First-principles data

AM05 gives Ta3Sn (space group P4/mmm) a density of electronic states g(E) within roughly 0.2 eV on either side of the Fermi level of 0.805 states/eV per atom and an average vF of 3.176 10⁵ m/s.
DFT (r2SCAN) gives Ge₃Si₂C (space group P3m1) (+1% biaxial strain in (10-10), no Poisson relaxation) a density of electronic states g(E) within roughly 0.2 eV on either side of the Fermi level of 0.065 states/eV per atom, an E_strained − E_unstrained of 2.737 meV/atom and a mean in-plane stress σ∥ (positive = tensile) of 2.339 GPa.
hybrid DFT (HSE06) gives AgNi₂Ga (space group P4/mmm) (lattice fixed to that of PdNi₂Ga) (remark: doubtful: it relaxed to a cell whose proportions differ from the given one's by over 8%) a density of electronic states g(E) within roughly 0.2 eV on either side of the Fermi level of 0.334 states/eV per atom, a spin polarization around the Fermi energy of -19.33 % and a max. atomic spin moment ms of 0.285 μB.
DFT (LDA) predicts that Sc₂Co₃Pt (space group R-3m) has a density of electronic states g(E) within roughly 0.2 eV on either side of the Fermi level of 0.946 states/eV per atom, a spin polarization around the Fermi energy of -38.89 % and a max. atomic spin moment ms of 1.084 μB.
HISS predicts that NiAs-type ScTe (space group P6₃/mmc) has a density of electronic states g(E) within roughly 0.2 eV on either side of the Fermi level of 0.449 states/eV per atom.
hybrid DFT (HSE06) predicts that KNi₂Se₂ (space group I4/mmm) (at 12 GPa) has a density of electronic states g(E) within roughly 0.2 eV on either side of the Fermi level of 0.548 states/eV per atom.
DFT (r2SCAN) gives PbFeO3 (space group Pm-3m) a density of electronic states g(E) within roughly 0.2 eV on either side of the Fermi level of 0.163 states/eV per atom, a spin polarization around the Fermi energy of 32.32 % and a max. atomic spin moment ms of 3.309 μB. When PbFeO3 (charge-ordered orthorhombic perovskite superstructure, Cmcm) is measured, the ordered moment is 3.8 μB (for Fe, 2 K, neutron powder diffraction).
DFT (r2SCAN) gives TiFe2Cr (space group P4/mmm) (remark: doubtful) a density of electronic states g(E) within roughly 0.2 eV on either side of the Fermi level of 0.716 states/eV per atom, an average vF of 2.910 10⁵ m/s, a spin polarization around the Fermi energy of 29.35 % and a max. atomic spin moment ms of 2.501 μB.
mBEEF predicts that Ca₂CuO₃ (space group Immm) has a density of electronic states g(E) within roughly 0.2 eV on either side of the Fermi level of 0.115 states/eV per atom.
r2SCAN+rVV10 gives Y₃AgZn₃Si₂ (space group P-62m) a density of electronic states g(E) within roughly 0.2 eV on either side of the Fermi level of 0.239 states/eV per atom.
rVV10 predicts that CaF2-type CoSi₂ (-2% axial strain in the [111] direction) has a density of electronic states g(E) within roughly 0.2 eV on either side of the Fermi level of 0.360 states/eV per atom, an average vF of 7.158 10⁵ m/s, an E_strained − E_unstrained of 4.171 meV/atom and a uniaxial stress (+ tensile, − compressive) of -4.899 GPa.
hybrid DFT (HSE06) predicts that YNiAs (space group P-6m2) has a density of electronic states g(E) within roughly 0.2 eV on either side of the Fermi level of 0.338 states/eV per atom and an average vF of 4.942 10⁵ m/s.
vdW-DF3-opt1 gives NbMo₂Se₂Te₄ (space group P3m1) a density of electronic states g(E) within roughly 0.2 eV on either side of the Fermi level of 0.505 states/eV per atom.
vdW-DF3-opt2 gives Ca₂N₂F (space group C2/c) a density of electronic states g(E) within roughly 0.2 eV on either side of the Fermi level of 0.283 states/eV per atom.
AM05+SOC gives NbHfS4 (space group P-6m2) a density of electronic states g(E) within roughly 0.2 eV on either side of the Fermi level of 0.548 states/eV per atom.
DFT (r2SCAN) predicts that Sc₂GaC MAX phase has a density of electronic states g(E) within roughly 0.2 eV on either side of the Fermi level of 0.574 states/eV per atom.
DFT-PBEsol gives PtRh (space group R-3m) a density of electronic states g(E) within roughly 0.2 eV on either side of the Fermi level of 1.670 states/eV per atom, an average vF of 4.303 10⁵ m/s, a modulus of rigidity (Hill average) of 124.6 GPa, a Hill-averaged Young's modulus of 327.4 GPa, an elastic constant C11 of 460.1 GPa and an elastic constant C12 of 219.6 GPa.
hybrid DFT (HSE06) gives Sr₂PdAuN (space group P4/mmm) (lattice fixed to that of Sr₂PdCuN) a density of electronic states g(E) within roughly 0.2 eV on either side of the Fermi level of 0.185 states/eV per atom.
r2SCAN+D3(BJ) gives BaMgAu₂Zn₂ (space group P-3m1) (lattice fixed to that of BaMgAu₂Al₂) a density of electronic states g(E) within roughly 0.2 eV on either side of the Fermi level of 0.516 states/eV per atom.
HSE12s predicts that Ti₄PdAg₃ (space group P4/mmm) has a density of electronic states g(E) within roughly 0.2 eV on either side of the Fermi level of 1.033 states/eV per atom.
DFT (r2SCAN) gives In₂GaAsBi₂ (space group I-4m2) (lattice fixed to that of In₂GaAsSb₂) a density of electronic states g(E) within roughly 0.2 eV on either side of the Fermi level of 0.026 states/eV per atom.
WC predicts that IrSe₂ (space group P4₂/mnm) has a density of electronic states g(E) within roughly 0.2 eV on either side of the Fermi level of 1.120 states/eV per atom.
WC gives YV₂Ga₂ (space group I4/mmm) a density of electronic states g(E) within roughly 0.2 eV on either side of the Fermi level of 0.996 states/eV per atom.
AM05 gives HgPb₂Sn₂Te₅ (space group Imm2) a density of electronic states g(E) within roughly 0.2 eV on either side of the Fermi level of 0.282 states/eV per atom.